First-principles data

Formula	Symmetry	System	Method	Remark	Result	expt.
Ge3Si3SeN7	P1	middle pair	PBEsol	-	d_min(Se–Se) 4.713 angstrom	-
CGe2Si6Sn3	P3	-	PET-MAD-S 1.6 (machine-learned potential)	-	VRH shear modulus G 49.15 GPa; modulus of elasticity (Hill average) 122.1 GPa; highest zone-center phonon frequency of the computed cell 638.9 cm^-1; mixing enthalpy with respect to P31m Si2SnGe and P31m Si2SnC 38.99 meV/atom; VRH Poisson's ratio 0.242; longitudinal wave velocity of the polycrystalline aggregate 5.745 km s⁻¹	-
C3NbTaTi	I4mm	-	MACE-MPA-0 (machine-learned potential)	-	VRH shear modulus G 208.3 GPa; modulus of elasticity (Hill average) 514.4 GPa; elastic stiffness constant C11 591.5 GPa; elastic stiffness constant C12 235.4 GPa; elastic stiffness constant C13 146.3 GPa; elastic stiffness constant C33 668.2 GPa	-
AlCoW	P3112	(0001) face, 8.5 Å thick	PBE	doubtful: it includes the strain energy of another functional's geometry	specific surface energy 1.65 J/m²	-
Cd2Hg2ZnS5	Imm2	-	PET-OMat-S (machine-learned potential)	-	VRH shear modulus G 18.68 GPa; modulus of elasticity (Hill average) 50.27 GPa; VRH Poisson's ratio 0.346; longitudinal wave velocity of the polycrystalline aggregate 3.756 km s⁻¹; vt (polycrystal) 1.823 km s⁻¹; Debye temperature from elastic constants 208.1 K	-
1T-HfSe2	P-3m1	free-standing 2D crystal, 3-layer slab	LDA+SOC	-	EA 5.32 eV	-
As2Ga3Sb	Cm	neutral Sb_As center (site 1 of 4), 36-atom cell, μi = μi(pure element)	SevenNet-l3i5 (machine-learned potential)	-	E_f 0.49 eV	-
HfTiGeSi3	C2	-	PET-OMat-S (machine-learned potential)	-	formation energy -0.45 eV/atom	-
GeIn2O7Si	Cm	neutral Va_O center (site 4 of 5), supercell of 33 atoms	HSE06@PBE	-	calculated largest gap near EF 2.418 eV; calculated HOMO-LUMO energy gap ΔEHL 2.418 eV	-
zinc-blende GaAs	F-43m	-	r2SCAN	-	calculated Eg^dir 0.664 eV	band gap 1.42 eV (300 K)
CoNiSi2	Pmc21	(010) surface, 11.5 Å film	PBEsol	-	specific surface energy 3.31 J/m²	-
MgBi2TiO6	R-3	(11-20) surface, 11.3 Å film	LAK	-	ionization potential (IP) 5.90 eV	-
CoIr	-	thin (001)-oriented layer, slab thickness ca. 9 Å, Miller indices {311} referred to the underlying cubic lattice	PBEsol	-	degree of spin polarisation around EF -13.32 %; maximum local spin moment 1.444 μ_B	-
ScTiN2	Pmmn	(010) surface, 8.8 Å film	AM05	-	electronic density of states near the Fermi level (within about 0.2 eV) 0.209 states/eV per atom	-
MoSi6W2	C222	(0 0 1) face, 19.8 Å thick	r²SCAN+rVV10	doubtful: it includes the strain energy of another functional's geometry	specific surface energy 2.38 J/m²	-
Li2Si	R-3m	(11-20) face, 6.5 Å thick	LDA	doubtful: it includes the strain energy of another functional's geometry	specific surface energy 0.73 J/m²	-
wolframite-type O4ScTa	-	-	r2SCAN	-	shortest interatomic distance 1.891 angstrom	-
cubic GeTe	Fm-3m	(100) surface, 12.0 Å film	PBEsol	-	mean distance to the closest neighbouring atom 2.750 angstrom; film thickness measured between the outermost atomic centers 9.009 angstrom; shortest interatomic distance 2.735 angstrom	-
Cl8MnNa6	Fm-3m	-	r2SCAN	-	formation energy -2.01 eV/atom	-
CdCsGdTe3	Cmcm	Bi_Te center (3-fold site), site fraction 1/18	r2SCAN	-	total spin magnetic moment of the cell 43 μ_B; maximum local spin moment 7.048 μ_B	-
GeSi2Sn	P3m1	neutral Si_Ge center, 36-atom cell, μi = μi(pure element)	LDA	doubtful: it includes the strain energy of another functional's geometry	E_f 0.17 eV	-
β-InSe	-	free-standing 2D crystal, 3-layer slab	PBE+D3	-	EA 4.59 eV	InSe (layered, R3m): electron affinity 4.45 eV (few layers)
LiO3Ta	C2/m	-	HSE06@PBE	-	calculated energy band gap 6.04 eV	LiO3Ta (R3c): band gap 4.7 eV
L12-ordered CoPd3	-	-	PBE	-	volume 14.4 Å³/atom	-